Calculated properties

TaNbSi3C5 (P3m1), at a pressure of 6 GPa
functional: r²SCAN
phonon-limited basal-plane resistivity at 300 K: 125.1 μΩ-cm
phonon-limited electrical resistivity ρc at 300 K: 618.1 μΩ-cm
e-ph coupling constant: 1.438
electron mean free path (EMFP) at 300 K: 1.779 nm

Ge5Sn (P3m1)
functional: r²SCAN+rVV10
mean density of states in a window of roughly ±0.2 eV centred on EF: 0.032 states/eV per atom

barium zinc oxysulfide (P63mc)
functional: PBEsol
volume per atom: 20.8 Å³/atom
lab value: BaZnOS (Cmcm): volume = 19.47 Å³/atom (240 K, diffraction)

MnHgSeTe (Cm)
functional: HISS
hole effective mass mh* harmonically averaged over directions: 0.276 m0
largest on-site spin moment: 4.644 μ_B

Rh3NiGa2 (P-3m1), +0.75% shear deformation between [0001] and [11-20]
functional: PBEsol+DMFT
largest paramagnetic-state d-shell local moment at long times: 0.579 μ_B
max. d-shell μ_inst: 1.190 μ_B
quasiparticle mass enhancement: 1.830

Cs2RbAsF6 (Fm-3m)
functional: r²SCAN
remark: without LO-TO splitting
highest Γ-point phonon frequency: 480 cm^-1

CrB-type HfAl
functional: r²SCAN+rVV10
mean density of states in a window of roughly ±0.2 eV centred on EF: 0.511 states/eV per atom
average electron speed at the Fermi level: 5.261 10⁵ m/s

Ge2Si (Imm2), -3% uniaxial strain along [001]
functional: PBEsol
a-axis lattice constant: 3.985 Å
b-axis lattice constant: 11.94 Å
cell length c: 5.410 Å
ρ: 4.472 g/cc
mean NN distance: 2.396 Å
d_min(Ge–first shell): 2.388 Å

HfZr2Rh6Ga3 (Immm), at a pressure of 2.5 GPa
functional: r²SCAN
mean density of states in a window of roughly ±0.4 eV centred on EF: 0.286 states/eV per atom

B4PAsSb2 (Amm2)
functional: r²SCAN
volume per atom: 15.3 Å³/atom

Al5N2P3 (R3m)
functional: r²SCAN
volume per atom: 16.1 Å³/atom

ordered SiSe0.5S1.5 (P21)
functional: SCAN+rVV10
formation energy: -0.73 eV/atom

magnesium boron nitride (P4/mmm)
functional: HSE06
calculated smallest valence-to-conduction band gap at the same k-point: 1.498 eV

B3As2Sb (I-4m2), biaxially strained by +2% in the (001) plane, cell otherwise fixed
functional: DD-RSH-CAM
calculated smallest valence-to-conduction band gap at the same k-point: 1.391 eV

Li2TeIBr5 (Cm)
functional: HSE06+D3
calculated smallest valence-to-conduction band gap at the same k-point: 2.830 eV

CaY2InS (P4/mmm), cell parameters taken from CaLa2InS
functional: PBEsol
mean density of states in a window of roughly ±0.2 eV centred on EF: 0.537 states/eV per atom

hexagonal diamond Si (P63/mmc), +3% biaxial strain in the (10-10) plane
functional: PET-OMAD-S (machine-learned potential)
directionally averaged lattice thermal conductivity κL at 300 K: 84.16 W/mK
κ_lat ⊥ c at 300 K: 85.64 W/mK
phonon thermal conductivity along the c-axis at 300 K: 81.20 W/mK
mean phonon thermal conductivity κph at 300 K, excluding phonon-isotope scattering: 88.30 W/mK
lab value: unstrained Si (Fd-3m): thermal conductivity = 150 W/(m K) (bulk); unstrained Si (diamond, Fd-3m): thermal conductivity = 1.5 W/(cm K), or 150 W/(m K), thermal conductivity = 1.48 W/(cm K) (300 K)

Sc2In2GaN5 (R3m)
functional: PET-OMAD-S+D3(BJ) (machine-learned potential)
formation energy: -0.89 eV/atom

Al5P2As2Sb (R3m)
functional: r²SCAN+SOC
formation energy: -0.56 eV/atom

Sc4Se3STe2 (C2), -1% biaxial strain in the (010) plane
functional: HSE06
volume per atom: 26.2 Å³/atom

Sc2InGaN4 (Pm), cell parameters taken from Sc2InAlN4
functional: HSE06
remark: without LO-TO splitting
highest Γ-point phonon frequency: 680 cm^-1

ZrHfSe2Te2 (P2/m)
functional: revTPSS
mean density of states in a window of roughly ±0.2 eV centred on EF: 0.140 states/eV per atom

CaLa2ZrO6 (R3)
functional: EV93
calculated smallest valence-to-conduction band gap at the same k-point: 4.615 eV

RhCu3 (P-6m2)
functional: r²SCAN+SOC
mean density of states in a window of roughly ±0.2 eV centred on EF: 0.673 states/eV per atom
average electron speed at the Fermi level: 4.520 10⁵ m/s

CsSrInCl6 (P312)
functional: vdW-DF3-opt2
remark: doubtful
hole effective mass mh* harmonically averaged over directions: 7.951 m0

BeCu2GeTe4 (I-42m)
functional: PBEsol
mean density of states in a window of roughly ±0.4 eV centred on EF: 0.243 states/eV per atom

Ti4ZnPd (Cmmm)
functional: PBEsol
remark: without LO-TO splitting
highest Γ-point phonon frequency: 305 cm^-1

RhCu2Al3 (Cmmm)
functional: LDA
mean density of states in a window of roughly ±0.2 eV centred on EF: 0.216 states/eV per atom

chromium monogermanide (P213), +0.5% (001) biaxial strain
functional: PBEsol
volume per atom: 13.1 Å³/atom

HgBe3Se4 (P-43m)
functional: PBEsol
lowest ω_opt(Γ) (< 0 if imaginary): 61.19 cm^-1

CaBiS2Br (C2/m)
functional: r²SCAN+rVV10
formation energy: -1.52 eV/atom

Fe5SiAs (P4/mmm)
functional: PBEsol+SOC
net spin moment: 1.27 Bohr magnetons per atom